1. (001)-oriented CrB-type SrSi surface, 6.1 Å thick film: GGA-PBE vacuum work function 3.0 eV
2. (110)-oriented RuCuAl$_2$ surface [P4/mmm], 4.3 Å thick film: BLYP vacuum work function 4.1 eV
3. HfTiN2 [P-3m1], (10-10) surface, 8.0 Å film: GGA-PBE vacuum work function 4.0 eV
4. (100)-oriented CoNiSi$_4$ surface [Pmmn], 5.7 Å thick film: r²SCAN vacuum work function 5.0 eV
5. VF$_4$, substitutional Sc impurity at the vanadium site ($\mathrm{Sc_{V}}$) in a sheet, 1/4 substitution: r²SCAN vacuum work function 8.5 eV
6. (110)-oriented TiMoSi$_2$ surface [P2$_1$/m], 9.2 Å thick film: optB88-vdW vacuum work function 3.7 eV
7. Ta5NbN6 [P-62m], (10-10) surface, 9.0 Å film: GGA-PBEsol vacuum work function 4.7 eV
8. InSe, substitutional Sn impurity at the In site ($\mathrm{Sn_{In}}$) in a sheet, 1/24 substitution: r²SCAN vacuum work function 4.5 eV
9. (10$\bar{1}$0)-oriented HfN surface [P6$_3$/mmc], 5.5 Å thick film: GGA-PBEsol vacuum work function 3.3 eV [measured: HfN (Fm-3m): work function 3.7 eV]
10. (001)-oriented MnP-type RhGe surface, 13.0 Å thick film: LDA vacuum work function 4.6 eV
11. Lu [P63/mmc], (11-20) surface, 10.4 Å film: GGA-PBEsol vacuum work function 3.1 eV [measured: Lu (hcp, P63/mmc): work function 3.3 eV]
12. VWN2 [Imm2], (100) surface, 7.0 Å film: vdW-DF-C09 vacuum work function 4.4 eV
13. ScS, thin (110)-oriented layer, roughly 9 Å in thickness, outermost Sc sites occupied by In: LDA vacuum work function 3.9 eV
14. (010)-oriented ordered In$_{0.5}$Ga$_{0.5}$Sb surface [Cm], 11.4 Å thick film: PBEsol+D3(BJ) vacuum work function 4.3 eV
15. rock-salt GeC [Fm-3m], (001) surface, 4.3 Å film: LDA vacuum work function 4.9 eV
16. (110)-oriented B2 NiAl surface, 16.2 Å thick film: optB86b-vdW vacuum work function 4.9 eV [measured: work function 4.81 eV (CsCl structure (B2), (110) face, photoemission low-energy cutoff)]